Calculated properties

[DFT-PBEsol] tetragonal Rb₄KNaAu₂O₂ (P4/mmm, No. 123), -3% equibiaxial strain in (001): lattice constant a = 5.384 Å, lattice constant c = 9.724 Å, density = 4.889 g/cm³, mean distance to the nearest neighbour = 2.737 Å, shortest distance from K to its first shell of neighbours = 2.619 Å, longest distance from K to its first shell of neighbours = 2.619 Å
[r2SCAN+D3(BJ)] monoclinic HfZrTa₂Se₈ (P2/m, No. 10): lattice constant a = 6.280 Å, lattice constant b = 3.605 Å, lattice constant c = 12.44 Å, density = 7.447 g/cm³, mean distance to the nearest neighbour = 2.612 Å, β of the conventional cell = 90.19 °
[DFT-r2SCAN] hexagonal vanadium nitride (P6₃/mmc, No. 194): lattice constant a = 2.749 Å, lattice constant c = 5.270 Å, density = 6.256 g/cm³, mean distance to the nearest neighbour = 2.063 Å, shortest distance from V to its first shell of neighbours = 2.063 Å, longest distance from V to its first shell of neighbours = 2.063 Å [observed: VN (face-centred cubic, Fm-3m): density = 6.13 g/cm³]
[DFT-PBE] orthorhombic dicobalt carbide (Pnnm, No. 58), +3.6% equibiaxial strain in (001): lattice constant a = 4.516 Å, lattice constant b = 4.519 Å, lattice constant c = 2.788 Å, density = 7.579 g/cm³, mean distance to the nearest neighbour = 1.892 Å, shortest distance from C to its first shell of neighbours = 1.892 Å [observed: Co2C (Pnnm): a = 4.371, b = 4.447, c = 2.897 Å (diffraction, on the paper's own axes); unstrained Co2C (Pnnm): density = 7.76 g/cm³]
[DFT-PBEsol] Sr2TaSnO6 (P4/mmm): lattice constant a = 4.063 Å, lattice constant c = 8.210 Å, density = 6.996 g/cm³, mean distance to the nearest neighbour = 2.185 Å
[PBE+U] Gd2PtB10 (Pbam): lattice constant a = 5.711 Å, lattice constant b = 11.41 Å, lattice constant c = 4.189 Å
[DFT (LDA)] orthorhombic VTaSi₂ (Pmmm, No. 47), at 5 GPa: lattice constant a = 3.326 Å, lattice constant b = 3.750 Å, lattice constant c = 4.331 Å, density = 8.853 g/cm³, mean distance to the nearest neighbour = 2.506 Å, shortest distance from V to its first shell of neighbours = 2.506 Å
[DFT-PBE] hexagonal Na₃Cl₂Br (P-6m2, No. 187): lattice constant a = 4.010 Å, lattice constant c = 10.64 Å, density = 2.463 g/cm³, mean distance to the nearest neighbour = 2.892 Å
[DFT-PBE] tetragonal Mn₂AuIn (P4/mmm, No. 123), +1% equibiaxial strain in (110): lattice constant a = 3.424 Å, lattice constant c = 5.980 Å, density = 9.987 g/cm³, mean distance to the nearest neighbour = 2.781 Å, shortest distance from In to its first shell of neighbours = 2.900 Å, longest distance from In to its first shell of neighbours = 2.990 Å
[DFT-PBEsol] TiMoN2 (P-6m2): lattice constant a = 2.839 Å, lattice constant c = 5.529 Å, density = 7.391 g/cm³, mean distance to the nearest neighbour = 2.135 Å, shortest distance from Ti to its first shell of neighbours = 2.163 Å, longest distance from Ti to its first shell of neighbours = 2.163 Å
[DFT-PBE] hexagonal HfVB₂ (P6₃/mmc, No. 194): lattice constant a = 3.406 Å, lattice constant c = 9.520 Å
[DFT-PBEsol] ReO3 (P6322), -3% biaxial strain in the (0001) plane: lattice constant a = 4.702 Å, lattice constant c = 4.545 Å, density = 8.939 g/cm³, mean distance to the nearest neighbour = 1.877 Å, shortest distance from Re to its first shell of neighbours = 1.877 Å, longest distance from Re to its first shell of neighbours = 1.877 Å [observed: unstrained ReO3 (P6322): a = 4.85, c = 4.48 Å (powder X-ray diffraction); unstrained ReO3 (Pm-3m): density = 7.43 g/cm³]
[DFT-r2SCAN] monoclinic AgAl (Pm, No. 6), +3% equibiaxial strain in (001): lattice constant a = 5.765 Å, lattice constant b = 3.023 Å, lattice constant c = 7.757 Å, density = 6.630 g/cm³, mean distance to the nearest neighbour = 2.775 Å, shortest distance from Ag to its first shell of neighbours = 2.710 Å
[DFT-PBEsol] alpha-ytterbium dihydride (remark: doubtful): lattice constant a = 5.626 Å, lattice constant b = 3.480 Å [observed: a = 5.875, b = 3.565, c = 6.781 Å (diffraction, on the paper's own axes)]
[DFT-PBEsol] zinc tungstate, two-dimensional crystal: lattice constant a = 4.772 Å, lattice constant b = 4.795 Å, mean distance to the nearest neighbour = 1.853 Å, height between the outermost atoms = 4.433 Å, shortest distance from Zn to its first shell of neighbours = 1.946 Å, longest distance from Zn to its first shell of neighbours = 1.983 Å
[DFT-PBEsol] D022 tantalum trialuminide (I4/mmm, No. 139): lattice constant a = 3.829 Å, lattice constant c = 8.502 Å, density = 6.978 g/cm³, mean distance to the nearest neighbour = 2.707 Å, shortest distance from Al to its first shell of neighbours = 2.707 Å, longest distance from Al to its first shell of neighbours = 2.861 Å [observed: a = 5.433 Å (D0_22, enlarged cell, a is sqrt2 times conventional), density = 7.02 g/cm³ (298 K)]
[rev-vdW-DF2] hexagonal WMoP₂Br₂ (P-6m2, No. 187), at 1 GPa: lattice constant a = 3.213 Å, lattice constant c = 12.34 Å, density = 7.551 g/cm³, mean distance to the nearest neighbour = 2.548 Å, shortest distance from Mo to its first shell of neighbours = 2.639 Å, longest distance from Mo to its first shell of neighbours = 2.639 Å
[PBE+D3(BJ)] Hf2ZrS5Te (P3m1), +1.6% biaxial strain in the (0001) plane: lattice constant a = 3.698 Å, lattice constant c = 17.61 Å, density = 5.859 g/cm³, mean distance to the nearest neighbour = 2.589 Å, shortest distance from S to its first shell of neighbours = 2.515 Å, longest distance from S to its first shell of neighbours = 2.579 Å
[DFT-PBEsol] tetragonal ScInN₂ (P4/mmm, No. 123): lattice constant a = 3.214 Å, lattice constant c = 4.600 Å, density = 6.564 g/cm³, mean distance to the nearest neighbour = 2.272 Å, shortest distance from Sc to its first shell of neighbours = 2.272 Å, longest distance from Sc to its first shell of neighbours = 2.300 Å
[DFT-PBE] Na2LiSc3S6 (P2/m), at 10 GPa: lattice constant a = 6.194 Å, lattice constant b = 3.644 Å, lattice constant c = 8.853 Å, density = 3.160 g/cm³, mean distance to the nearest neighbour = 2.487 Å, shortest distance from Li to its first shell of neighbours = 2.404 Å
[DFT-PBEsol] Co5CuSn2 (Pmm2): lattice constant a = 4.202 Å, lattice constant b = 5.294 Å, lattice constant c = 4.519 Å, density = 9.838 g/cm³, mean distance to the nearest neighbour = 2.504 Å
[DFT-PBE] LiInTe2 (R3m): lattice constant a = 4.580 Å, lattice constant c = 22.34 Å, density = 4.627 g/cm³, mean distance to the nearest neighbour = 2.758 Å [observed: LiInTe2 (tetragonal, I-42d): density = 4.87 g/cm³]
[PBE+D3(BJ)] Al2SeS (P-6m2), +4.5% biaxial strain in the (0001) plane: lattice constant a = 3.800 Å, lattice constant c = 15.58 Å, density = 2.813 g/cm³, mean distance to the nearest neighbour = 2.430 Å, shortest distance from S to its first shell of neighbours = 2.388 Å, longest distance from S to its first shell of neighbours = 2.388 Å
[PBE+D3(BJ)] In3SbS2Se4 (Cm), +1% uniaxial strain along [100]: lattice constant a = 6.976 Å, lattice constant b = 3.905 Å, lattice constant c = 18.52 Å, density = 5.569 g/cm³, mean distance to the nearest neighbour = 2.652 Å, shortest distance from In to its first shell of neighbours = 2.528 Å